Simulation summary

Q: What does HSE give for ordered AgIn₀.₅Ga₀.₅Te₂ (I4̄2m)?
A: The calculated band gap is 0.6 eV.
Experiment gives AgIn0.5Ga0.5Te2 (alloy, I-42d) a band gap of 1.14 eV (film, optical absorption).

Q: What does mBEEF give for TiNb₂MoN₄ (Pmm2)?
A: The calculated band gap is 0.0 eV.

Q: What does TASK give for Y2In2GaN5 (R-3m)?
A: The calculated band gap is 2.2 eV.

Q: What does r²SCAN give for ordered HfSi₁.₅Ge₂.₅ (R3m)?
A: The calculated band gap is 0.4 eV.